PtC10N2H8Br2Cl2 (P-1): calculated and measured properties

Volume
- calculated, HSE06+D3(BJ): 12.85 Å³/atom
- calculated, r2SCAN+D3(BJ): 12.83 Å³/atom
- calculated, optB88-vdW: 12.77 Å³/atom
- calculated, PET-MAD-S 1.6+D3(BJ) (machine-learned potential): 12.77 Å³/atom
- calculated, rVV10: 12.82 Å³/atom
- calculated, r2SCAN+rVV10: 12.66 Å³/atom
- measured: 13.07 Å³/atom (150 K, diffraction)